Calculated properties

barium bismuth oxide (BaBiO₃) (Pnnm, orthorhombic)
functional: r²SCAN
volume: 17.4 Å³ per atom
observed: BaBiO3 (C2/m): volume 16.42 Å³/atom (diffraction)

Nd2MgNiO6 (P21/c)
functional: r2SCAN+U
energy of formation: -2.79 eV per atom

Lu6Rh8O21 (C2/c)
functional: r²SCAN
net moment: 0.00 μB per atom

LaBi₂Cu₃O₃Se₃ (Pmmn, orthorhombic)
functional: r²SCAN
energy of formation: -1.23 eV per atom

Ba12Lu23AgO48 (Pm)
functional: r²SCAN
net moment: 0.00 μB per atom

barium vanadium oxide (BaV₂O₆) (C222, orthorhombic), (001) face
functional: r²SCAN
remark: may be polar
surface energy: 1.68 J/m²

Ni3Ga4 (R-3m)
functional: r²SCAN
energy of formation: -0.38 eV per atom

CsY2Ru6Ge4As2 (I4/mmm)
functional: r²SCAN
energy of formation: -0.64 eV per atom

CrCo₂ intermetallic (P6₃/mmc, hexagonal)
functional: r²SCAN
volume: 10.8 Å³ per atom

(SF6)(F2) (C2/m)
functional: HSE
calculated least direct gap: 6.38 eV

sodium vanadium oxide (NaV₃O₈) (P2₁/m, monoclinic)
functional: HSE
calculated least direct gap: 3.60 eV

uranium tantalum carbide (UTaC₂) (Pnma, orthorhombic), (111) face
functional: r²SCAN
surface energy: 2.44 J/m²

monoclinic Cu₆Sn₅, H interstitial (Hᵢ)
functional: r²SCAN
binding energy of one added H atom: -0.80 eV
volume that one added H atom takes up: 6.7 Å³
change of the cell's net moment with one H atom added: 0.00 μB

CrSiTeO₈ (C222₁, orthorhombic)
functional: r²SCAN
density: 3.20 g/cm³
energy above competing phases: 30 meV/atom
cohesive energy: 4.76 eV/atom

Ca₉(HTe)(OH)₁₇ (R3m, rhombohedral)
functional: r2SCAN+rVV10
net moment: 0.00 μB per atom

Ti6BS13Cl (R3)
functional: HSE06+D3
calculated band gap: 1.28 eV